DFT results

Formula  Space group  System  Method  Remark  Result  measured
Ta<sub>36</sub>Al<sub>12</sub>BC<sub>12</sub>  No. 1  nonmagnetic calculation  r2SCAN meta-GGA  -  formation energy from the elements -0.50 eV atom⁻¹  -
Sr<sub>2</sub>SiS<sub>4</sub>  No. 11  -  DD-r2SCANH with spin-orbit coupling  -  DD-r²SCANH direct–fundamental gap difference E<sub>g</sub>,dir − E<sub>g</sub> 0.19 eV  -
Ni<sub>8</sub>Ir<sub>2</sub>Ge  No. 12  -  r2SCAN meta-GGA  -  mass per unit volume 12.19 g/cm³; E<sub>compound</sub> − E<sub>competing</sub> phases 40 meV per atom; cohesive energy per atom 5.09 eV atom⁻¹; N(E<sub>F</sub>) 1.09 per eV per atom  -
CaZrN2  R-3m  -  HSE06 hybrid DFT  with a line 68% as strong at 441 cm⁻¹  HSE06 main Raman peak position in the region above 50 cm⁻¹ 625 cm^-1  -
Y<sub>3</sub>InO<sub>6</sub>  No. 206  carriers: electrons  HSE06 hybrid DFT  -  effective mass m* of electrons along the axis of smallest mass from the HSE06 hybrid functional 0.39 m₀; largest principal electron effective mass (HSE06) 0.39 m₀; assured m*<sub>DOS</sub>,e (HSE06) 0.38 m₀; HSE06 Fermi surface complexity factor for electrons 1; assured electron Fermi-surface complexity factor N<sub>v</sub>*K* at the HSE06 level 1; min[E<sub>CB2</sub>(k) − E<sub>CB1</sub>(k)] for k near the CBM (HSE06) 2.32 eV  -
sodium indate (NaInO<sub>2</sub>)  No. 166  -  HSE06 hybrid DFT  -  theoretical bandgap 3.60 eV  optical gap 3.85 eV (from a Tauc plot, at an unstated temperature, by diffuse reflectance, on a powder)
copper germanium telluride (Cu<sub>2</sub>GeTe<sub>3</sub>)  No. 44  -  r2SCAN meta-GGA  -  volume per atom 26.8 Å³ per atom  -
Zn<sub>2</sub>SnSiAs<sub>4</sub>  No. 82  Sb-for-Sn substitution (SbSn)  the study of a defect in HSE06 (with r2SCAN's lattice and size correction)  -  donor level below the CBM (HSE06) 0.23 eV; HSE06 ionization energy of the deepest defect level, measured from the nearer band edge 0.23 eV  -
LuMoO<sub>4</sub>  No. 15  -  HSE06 hybrid DFT  -  formation energy from the elements -2.71 eV atom⁻¹  -
SiSeS  No. 46  -  r2SCAN+rVV10  -  magnetization M 0.00 Bohr magnetons per atom  -
alpha-diplatinum silicide(1 0 1) slab  -  -  DFT (PBEsol)  -  surface energy 1.52 J/m²  -
Hf<sub>3</sub>CN<sub>2</sub>(0 1 0) slab  No. 71  -  r2SCAN meta-GGA  on (010), with the saddle 0.05 eV below the gas  r2SCAN activation energy for NH<sub>3</sub> dissociation from the gas phase 0.00 eV  -